Calculated properties

When CrAs [P6₃/mmc, #194] is calculated with r²SCAN, the bulk modulus is 103 GPa.
When Nb₂S [C2/m, #12] is calculated with r2SCAN+rVV10, the bulk modulus is 144 GPa.
When A-site-ordered perovskite LaCu₃Cr₄O₁₂ is calculated with r2SCAN+U, the bulk modulus is 222 GPa.
When MgPd₁₄Pt [P4/mmm, #123] is calculated with r²SCAN, the bulk modulus is 179 GPa.
When GdCrTeO6 [P-31c] is calculated with r2SCAN+U, the bulk modulus is 158 GPa.
When Sm2PdGa3 [Cm] is calculated with r²SCAN, the bulk modulus is 85 GPa.
When CaZrV₂O₈ [I-4m2, #119] is calculated with r²SCAN, the bulk modulus is 147 GPa.
We ran r²SCAN on LiBiGe3Te5 [R3m] and found that its bulk modulus is 31 GPa.
We ran r2SCAN+U on Pb2Bi2NiTi3O12 [P1] and found that its bulk modulus is 65 GPa.
When TiNb2C3 [C2/m] is calculated with r²SCAN, the bulk modulus is 296 GPa.
We ran r²SCAN on Sc6Rh2In [Immm] and found that its bulk modulus is 82 GPa.
We ran r²SCAN on Sr₃GaGe₃ [C2/m, #12] and found that its bulk modulus is 42 GPa.
When WMoSi4 [P4/mmm] is calculated with r²SCAN, the bulk modulus is 227 GPa.
When Hg₂ZnS₃ [Cmc2₁, #36] is calculated with r²SCAN, the bulk modulus is 64 GPa.
We ran r²SCAN on Lu₇Nb₈CrC₁₆ [P-1, #2] and found that its bulk modulus is 217 GPa.
We ran r²SCAN on BiCu₆Se₆ [Pnma, #62] and found that its bulk modulus is 61 GPa.
We ran r²SCAN on W2FeB2 [Immm] and found that its bulk modulus is 319 GPa.
We ran r2SCAN+rVV10 on RbHoCdSe₃ [Cmcm, #63] and found that its bulk modulus is 28 GPa.
When Mg2OS [Pmmn] is calculated with r²SCAN, the bulk modulus is 100 GPa.
We ran r2SCAN+U on BiZnVO₅ [P2₁/c, #14] and found that its bulk modulus is 73 GPa.
When LaLuO₂ [R-3m, #166] is calculated with r2SCAN+rVV10, the bulk modulus is 137 GPa.
We ran r²SCAN on Ho₃Ga₅O₁₂ garnet and found that its bulk modulus is 181 GPa.
We ran GGA-PBEsol on ScTiN₂ [R-3m, #166] and found that its bulk modulus is 257 GPa.
We ran r²SCAN on Rh₇Ge [Fm-3m, #225] and found that its bulk modulus is 263 GPa.
When Mn₃Co₂₀B₆ [Fm-3m, #225] is calculated with r²SCAN, the bulk modulus is 200 GPa.
We ran r²SCAN on CsCl-type YCu and found that its bulk modulus is 75 GPa. In the lab, YCu (Pm-3m) shows a bulk modulus of 70.1 GPa (single crystal, from measured single-crystal elastic constants).
When CoMnN₂ [R3m, #160] is calculated with r²SCAN, the bulk modulus is 142 GPa.
When monoclinic PdSe₂ is calculated with r²SCAN, the bulk modulus is 54 GPa.
We ran GGA-PBEsol on PtPb2 [I4/mcm] and found that its bulk modulus is 88 GPa.
We ran r2SCAN+rVV10 on orthorhombic BiF₃ and found that its bulk modulus is 101 GPa.
When AgHg₂GaTe₄ [I-4, #82] is calculated with r2SCAN+rVV10, the bulk modulus is 46 GPa.
When Sr4OF6 [P42/nmc] is calculated with r²SCAN, the bulk modulus is 70 GPa.